With DFT-r2SCAN, we obtain for KScHf2O6 (space group Amm2) a formation energy from the elements of -3.4 eV/atom.
With DFT-PBE, we obtain for GaAl (space group R-3m) an electronic DOS in a window of about ±0.2 eV centered on the Fermi energy of 0.408 states/eV per atom and an average v_F of 14.17 10⁵ m/s.
With EAM (force field), we obtain for Mg7Ta (space group Fm-3m) (+3% uniaxial strain along [001], other dimensions held) an E(ε) − E(0) of 3.812 meV atom⁻¹ and an applied uniaxial stress (σ > 0 for tension) of 1.804 GPa.
With DFT-PBEsol, we obtain for gray Se (remark: doubtful: it relaxed to a cell whose proportions differ from the given one's by over 8%) a bulk elastic modulus of 29 GPa. In experiments on it, the bulk modulus is 7.9 GPa (hexagonal, piston displacement).
Calculations on Co2 Si6 Zr1 (space group P3̄m1) (+1% biaxial strain in the (11-20) plane) with DFT-PBE yield an electronic DOS in a window of about ±0.2 eV centered on the Fermi energy of 0.304 states/eV per atom, an E(ε) − E(0) of 2.344 meV atom⁻¹ and a mean in-plane stress (negative in compression) of 2.599 GPa.
With rSCAN, we obtain for calcite-type FeBO₃ (space group R3̄c) (no spin) (remark: doubtful: it includes the strain energy of another functional's geometry) an energy difference E − E(FM start) of 1114 meV per Fe atom.
With DFT-PBEsol, we obtain for Hf1 O10 Sc4 Zr1 (space group Amm2) (-1.5% biaxial strain in the (001) plane) a lattice parameter a of 10.30 angstrom, a b-axis lattice constant of 3.862 angstrom, a c lattice constant of 10.53 angstrom, a calculated density of 4.832 g/cm3, an average nearest-neighbour interatomic distance of 2.029 angstrom and a minimum first-shell distance around Sc of 2.014 angstrom.
Calculations on Pt3 Sn2 Zn3 (space group Pmm2) (+1% uniaxial strain along [100]) with MACE-MPA-0 (machine-learned potential) yield an E(ε) − E(0) of 0.166 meV atom⁻¹ and an applied uniaxial stress (σ > 0 for tension) of 0.321 GPa.
With GFN1-xTB (tight binding), we obtain for CuPt-ordered GaP₀.₅As₀.₅ (+1.5% biaxial strain in the (11-20) plane, other dimensions held) an E(ε) − E(0) of 4.644 meV atom⁻¹ and a mean in-plane stress (negative in compression) of 2.085 GPa.
Calculations on B4 N3 Sb1 (space group Imm2) with PBE+D3(BJ) yield a calculated density of 3.206 g/cm3, an average nearest-neighbour interatomic distance of 1.493 angstrom, a lattice parameter a of 2.650 angstrom, a b-axis lattice constant of 12.90 angstrom, a c lattice constant of 6.274 angstrom and a ⟨d⟩ from the Sb site to its 3 NNs of 2.309 angstrom.
Calculations on ordered Ti₀.₅Hf₀.₅Si (space group Pmm2) (on the lattice of TiTaSi2) with DFT-PBEsol yield an electronic DOS in a window of about ±0.2 eV centered on the Fermi energy of 0.563 states/eV per atom and an average v_F of 4.008 10⁵ m/s.
With DFT-PBE, we obtain for TbLa2Mn9Pb6 (space group P6/mmm) a formation energy from the elements of 0.2 eV/atom.
Calculations on hcp Ru (-3% biaxial strain in the (10-10) plane) with DFT-PBE yield a volume of 13 Å3/atom. In experiments on unstrained Ru (P63/mmc), the volume is 13.57 Å³/atom (diffraction).
With mBJ, we obtain for Bi1 Ga1 Li2 O4 (space group P3̄m1) a calculated minimum vertical band gap of 3.610 eV.
Calculations on H1 Li1 O1 (space group P4/nmm) (-2.4% uniaxial strain along [110]) with PBE+D3(BJ) yield a volume of 8 Å3/atom. Experimentally, unstrained H1 Li1 O1 (P4/nmm) has a volume of 9.08 Å³/atom (diffraction).
Calculations on Zn5S3Te2 (space group R3m) (-2% uniaxial strain along [11-20]) with DFT-PBEsol yield a volume of 22 Å3/atom.